Task: estimate the r²SCAN result for a sheet of V2SSe3.
Answer: net magnetic moment μ 0.33 μ_B/atom

Q: What does GGA-PBEsol give for monoclinic NbWAsP$_3$ (Cm, no. 8)?
A: The unit-cell parameter a is 8.792 angstrom, the unit cell dimension b is 3.222 angstrom, the c lattice constant is 7.548 angstrom, the ρ is 7.925 g/cm^3, the mean nearest-neighbour distance is 2.440 angstrom and the conventional-cell β is 119.4 °.

Task: estimate the LDA result for monoclinic Mo$_3$Ag (P2/m, no. 10) (+3% uniaxial strain along [100], other dimensions held).
Answer: N(E) within ~0.2 eV of E$_F$ 0.753 states/eV per atom, strain energy per atom 13.46 meV/atom and tension-positive uniaxial stress 9.378 GPa

Experimentally, Rh (Fm-3m) has a bulk modulus of 270.4 GPa (298 K, isothermal).
Q: What does GGA-PBE give for Rh (Fm-3m)?
A: The bulk elastic modulus is 258 GPa.

Q: What does rev-vdW-DF2 give for delta-NbN?
A: The N(E) within ~0.2 eV of E$_F$ is 0.497 states/eV per atom.

Task: estimate the GGA-PBE result for monoclinic ordered Ga$_{0.5}$Al$_{0.5}$BN$_2$ (Pm, no. 6).
Answer: static k value 10.9

Task: estimate the optB88-vdW result for tetragonal Sr$_2$NbTiO$_6$ (I4/m, no. 87).
Answer: N(E) within ~0.2 eV of E$_F$ 0.217 states/eV per atom

Task: estimate the GGA-PBE result for rhombohedral RuNi (R$\bar{3}$m, no. 166) (-0.8% biaxial strain in the (0001) plane).
Answer: N(E) within ~0.2 eV of E$_F$ 1.375 states/eV per atom, ⟨v$_F$⟩ 3.559 10⁵ m/s, strain energy per atom 3.086 meV/atom and mean in-plane normal stress in the tension-positive convention -4.662 GPa

Q: What does r²SCAN give for cubic Mn$_3$S$_4$ (Fd$\bar{3}$m, no. 227) (remark: not the ground state)?
A: The N(E) within ~0.4 eV of E$_F$ is 0.412 states/eV per atom, the spin polarization near the Fermi level is 98.51 % and the maximum local spin moment is 4.266 μB.

Experimentally, MoN (phase not stated) has a formation enthalpy of -70 kJ/mol.
Q: What does LDA give for MoN (P63/mmc)?
A: The E$_{form}$ is -0.84 eV per atom.

Task: estimate the GGA-PBE result for hexagonal MoSiC$_2$ (P6$_3$mc, no. 186) (+1% biaxial strain in the (0001) plane).
Answer: N(E) within ~0.2 eV of E$_F$ 0.338 states/eV per atom

Task: estimate the r²SCAN+rVV10 result for trigonal YGa$_2$N$_3$ (P$\bar{3}$m1, no. 164).
Answer: G$_{VRH}$ 91.33 GPa, E$_{Hill}$ 238.4 GPa, single-crystal elastic constant C11 365.4 GPa, single-crystal elastic constant C12 143.6 GPa and single-crystal elastic constant C13 98.00 GPa

Q: What does GGA-PBE give for cubic Sr$_6$N$_2$BiAs (Fm$\bar{3}$m, no. 225)?
A: The lowest optical phonon frequency at Γ (imaginary shown as negative) is -31.17 cm⁻¹.

Experimentally, HfO2 (P21/c) has a Debye temperature of 484 K (polycrystal, from elastic constants, from sonic-resonance elastic moduli).
Q: What does MACE-MPA-0+D3(BJ) (machine-learned potential) give for cubic HfO$_2$ (Fm$\bar{3}$m, no. 225)?
A: The Debye temperature Θ$_D$ from the average sound velocity is 495.9 K.

Task: estimate the GGA-PBEsol result for Sn4Si4C5Ge3 (Pm) (-0.75% biaxial strain in the (100) plane).
Answer: average volume per atom 16.6 Å3/atom

Q: What does r²SCAN give for orthorhombic Pb$_4$C$_3$Ge (Amm2, no. 38) (-1% biaxial strain in the (010) plane)?
A: The N(E) within ~0.2 eV of E$_F$ is 0.171 states/eV per atom, the strain energy per atom is 1.961 meV/atom and the mean in-plane normal stress in the tension-positive convention is -1.361 GPa.

Q: What does r²SCAN give for monoclinic YScSi$_2$O$_7$ (C2, no. 5) (+5.4% shear strain between [010] and [100])?
A: The calculated E$_{gap}$ is 5.39 eV.

Task: estimate the GGA-PBE result for hexagonal CaZrAg$_2$Pb$_2$ (P$\bar{6}$2m, no. 189).
Answer: average volume per atom 24.3 Å3/atom

Q: What does vdW-DF-C09 give for La2FeScO6 (P4/mmm)?
A: The N(E) within ~0.2 eV of E$_F$ is 0.397 states/eV per atom and the spin polarization near the Fermi level is -77.59 %.

Task: estimate the GGA-PBEsol result for cubic Ta$_3$Ni$_2$Si (Fd$\bar{3}$m, no. 227) (at 7.5 GPa).
Answer: unit-cell parameter a 10.95 angstrom, ρ 13.92 g/cm^3, mean nearest-neighbour distance 2.493 angstrom, minimum distance from Ni to its nearest neighbors 2.365 angstrom, longest Ni–neighbour distance in the first coordination sphere 2.700 angstrom and relative volume change -3.097 %

Q: What does r²SCAN give for AgPt3Au2 (C2) (+0.8% biaxial strain in the (001) plane)?
A: The N(E) within ~0.2 eV of E$_F$ is 0.620 states/eV per atom, the strain energy per atom is 1.471 meV/atom and the mean in-plane normal stress in the tension-positive convention is 1.855 GPa.

Q: What does rev-vdW-DF2 give for tetragonal PbSn$_2$O$_3$ (P4/nmm, no. 129)?
A: The unit-cell parameter a is 3.899 angstrom, the c lattice constant is 14.88 angstrom, the ρ is 7.233 g/cm^3 and the mean nearest-neighbour distance is 2.267 angstrom.

Task: estimate the r²SCAN+D3(BJ)-ATM result for tetragonal K$_3$TaO$_8$ (I$\bar{4}$2m, no. 121).
Answer: static k value 9.5

Task: estimate the GFN1-xTB (tight binding) result for cubic Ga$_3$BAs$_4$ (P$\bar{4}$3m, no. 215).
Answer: bulk elastic modulus 69 GPa

Q: What does GW (G₀W₀@PBE) give for In3GaTeSe3 (P3m1)?
A: The calculated E$_{gap}$ is 0.53 eV.

Q: What does GGA-PBE give for orthorhombic WVSi$_2$ (Pmm2, no. 25) (+1.2% biaxial strain in the (010) plane)?
A: The longest V–neighbour distance in the first coordination sphere is 2.505 angstrom and the ε$_⊥$ (normal to the (010) plane) is -1.303 %.

Q: What does RPBE give for tetragonal Pb$_2$SnTiO$_6$ (I4/m, no. 87)?
A: The average volume per atom is 13.5 Å3/atom.

When In2Te3 (F-43m) is measured, the density is 5.8 g/cm³.
Task: estimate the PBE+D3(BJ) result for In2Te3 (P3m1).
Answer: ρ 5.573 g/cm^3, mean nearest-neighbour distance 2.811 angstrom, unit-cell parameter a 4.442 angstrom, c lattice constant 10.68 angstrom and closest interatomic contact involving indium 2.675 angstrom

Q: What does r²SCAN give for rhombohedral YLu$_2$ScO$_6$ (R3, no. 146) (+1% biaxial strain in the (11-20) plane)?
A: The effective mass of electrons is 0.53 m_e.

Task: estimate the WC result for monoclinic ordered In$_{0.25}$Al$_{0.75}$Sb$_{0.25}$As$_{0.75}$ (Cm, no. 8).
Answer: calculated smallest direct gap 0.843 eV

Q: What does vdW-DF give for orthorhombic Nb$_2$CN (Imma, no. 74)?
A: The N(E) within ~0.4 eV of E$_F$ is 0.372 states/eV per atom.

Q: What does GGA-PBE give for Mn6Pt5Cu (Pmmm) (-0.8% biaxial strain in the (010) plane) (remark: doubtful)?
A: The ε$_⊥$ (normal to the (010) plane) is 1.237 %.